Simulation summary

| crystal | symmetry | experimental value | functional | result |
|---|---|---|---|---|
| Sr2SbI | No. 160 | - | r2SCAN+rVV10 | volume 40.2 Å³ per atom |
| Al(SO4)F | No. 33 | - | an optimally tuned hybrid | calculated band gap 11.39 eV |
| FeO | I-4m2 | FeO (Fm-3m): formation enthalpy = -272 kJ/mol, or -1.41 eV/atom (powder, tabulated thermochemical value) | r2SCAN+rVV10 | energy of formation -1.22 eV per atom |
| TlMn3O6 | No. 63 | - | r²SCAN | net moment 0.00 μB per atom |